Calculations on Ti2SnSe6 (P-31m) with LDA yield a density of states N(E) averaged over approximately EF ± 0.2 eV of 0.390 states/eV per atom.
Calculations on MnAuPd (#107) with PBEsol+DMFT (remark: not the ground state) yield a max. long-lived d moment (PM state) of 3.890 μB and a maximum instantaneous local moment of a d shell of 3.984 μB.
Calculations on Ti8Fe6CoIr (#139) with r2SCAN+rVV10 (remark: doubtful) yield a heat of formation of -0.37 eV/atom.
With PBEsol, we obtain for NbCoNiAl (F-43m) (-0.5% biaxial strain in the (001) plane) a mass density of 7.688 g/cm³, a nearest-neighbor distance averaged over all atoms of 2.554 Å, a minimum distance from Ni to its nearest neighbors of 2.554 Å, a longest Ni bond length in the first coordination shell of 2.554 Å and a strain component in the direction normal to (001) of 0.821 %.
With PBEsol, we obtain for WCrNi6 (#25) (+1% [010] uniaxial strain) a density of states N(E) averaged over approximately EF ± 0.4 eV of 0.956 states/eV per atom, a highest spin moment of any atom of 1.428 μB, an E_strained − E_unstrained of 1.156 meV per atom and a uniaxial stress (tension positive) of 3.157 GPa.
Calculations on PtCuF4 (#71) (-1.5% [100] uniaxial strain) with HSE06 (remark: doubtful: the k-mesh, or the interpolation on it, may be too coarse) yield a highest spin moment of any atom of 0.710 μB.
With LDA, we obtain for CaAlBr6 (#225) a heat of formation of -1.50 eV/atom.
Calculations on ordered Sn0.5Si0.5O2 (#150) with mTASK yield an average electron effective mass of 0.85 mₑ.
Calculations on scheelite-type LuVO4 (I41/a) (+1.6% biaxial strain in the (001) plane) with r2SCAN yield a V/N of 11.6 Å3/atom. Experimentally, unstrained LuVO4 (I41/amd) has a volume of 12.80 Å³/atom (298 K, diffraction).
Calculations on Li2CaAg2P2 (#166) ((10-10) plane strained biaxially by -2.4%, remaining dimensions unchanged) with PBEsol yield a density of states N(E) averaged over approximately EF ± 0.2 eV of 0.134 states/eV per atom, an E_strained − E_unstrained of 9.710 meV per atom and an average of the two in-plane principal stresses (tension taken as positive) of -3.883 GPa.
Calculations on W2RuPt (#123) with LDA yield a calculated electronic band gap of 0.00 eV.
With PET-MAD-S 1.6 (machine-learned potential), we obtain for Zr5N4 (#166) a bulk modulus B0 of 163 GPa.
With SevenNet-l3i5 (machine-learned potential), we obtain for Ag3RuF7 (Cm) a V/N of 15.6 Å3/atom.
Calculations on Ba2YLuAu2Te6 (#12) with PBEsol (remark: without LO-TO splitting) yield a highest-frequency Γ mode without LO–TO splitting of 161 cm⁻¹.
With PBEsol, we obtain for CuZrF6 (#14) a mass density of 4.006 g/cm³, a nearest-neighbor distance averaged over all atoms of 1.956 Å, a cell length a of 8.084 Å, a unit-cell edge length b of 5.110 Å, a c-axis length of 5.476 Å and a lattice angle β of the conventional cell of 100.0 °.
With SOGGA, we obtain for defect chalcopyrite MnGa2Se4 (FM configuration) a calculated electronic band gap of 0.65 eV. In the lab, MnGa2Se4 (I-4) shows a band gap of 2.5 eV (single crystal, 298 K, optical absorption edge).